formula; symmetry; case; method; formation enthalpy [eV/atom]; experiment
Ba2ZnO3; Cmcm, orthorhombic; -; DFT (r2SCAN); -2.4; -
tetragonal zirconium(IV) oxide; -; -; DFT-PBE; -3.4; ZrO2 (α, P21/c): formation enthalpy = -1097.5 kJ/mol, or -3.7915 eV/atom (298 K)
Co2NCl; Pna21, orthorhombic; -; r2SCAN+rVV10; -0.2; -
AcGeN; C2/m, monoclinic; -; r2SCAN+rVV10; -0.9; -
MnCrO2(OH)2; Cc, monoclinic; -; PBE+U; -1.8; -
cubic Laves phase SrAl2; -; spin polarisation off; DFT-PBE; -0.3; -
NaFe2O3; P2, monoclinic; -; r2SCAN+U; -1.6; -
sodium ferrate(V); Pmn21, orthorhombic; -; r2SCAN+U; -1.5; -
UHf2B4; Immm, orthorhombic; spin polarisation off; DFT (r2SCAN); -0.6; -
Li3BN2; P-3m1; -; DFT (r2SCAN); -0.8; Li3BN2 (P42/mnm): formation enthalpy = -534.5 kJ/mol, or -0.9233 eV/atom (high-temperature oxide melt drop solution calorimetry)
Ni6Si2B; P-62m; -; DFT-PBE; -0.5; -
ThFe2P2; I4/mmm, tetragonal; -; r2SCAN+rVV10; -0.9; -
uranic oxide; P212121, orthorhombic; -; DFT (r2SCAN); -3.2; UO3 (monoclinic): formation enthalpy = -1225 kJ/mol, or -3.174 eV/atom (298 K)
lithium selenoindate; P-4m2, tetragonal; -; DFT (r2SCAN); -1.0; -
dithallium sulfide; Fd-3m, cubic; -; r2SCAN+rVV10; -0.4; Tl2S (R-3): formation enthalpy = -22.7 kcal/mol (298 K)
Li2LuScO4; P21/m; -; DFT (r2SCAN); -3.2; -